SrY2O4 (Pnma): theory against experiment

Density
- calculated, HSE06: 5.36 g/cm³
- calculated, r2SCAN+rVV10: 5.4 g/cm³
- calculated, HSEsol: 5.51 g/cm³
- calculated, r2SCAN: 5.35 g/cm³
- expt.: 5.28 g/cm³ (ceramic, 298 K, bulk density of sintered sample, 98.8% dense)

Debye temperature
- calculated, r2SCAN, from the elastic constants: 482 K
- calculated, r2SCAN: 485 K
- expt.: 471 K (ceramic, from elastic constants, 98.8% dense, sound velocity)

Band gap
- calculated, r2SCAN+rVV10: 4.25 eV
- calculated, an optimally tuned hybrid with spin-orbit coupling: 6.19 eV
- calculated, r2SCAN: 4.29 eV
- calculated, DD-r2SCANH with spin-orbit coupling: 6.50 eV
- calculated, PBEsol: 3.67 eV
- calculated, TASK: 5.32 eV
- calculated, GW (G₀W₀@r2SCAN): 6.07 eV
- calculated, r2SCAN+D3(BJ)-ATM: 4.29 eV
- calculated, HSE06: 5.31 eV
- calculated, HSE12s: 5.61 eV
- calculated, AM05: 3.69 eV
- calculated, G₀W₀@r2SCAN: 6.05 eV
- calculated, HSEsol: 5.24 eV
- calculated, DD-RSH-CAM with spin-orbit coupling: 6.73 eV
- expt.: 6.1 eV (vacuum-ultraviolet reflectance)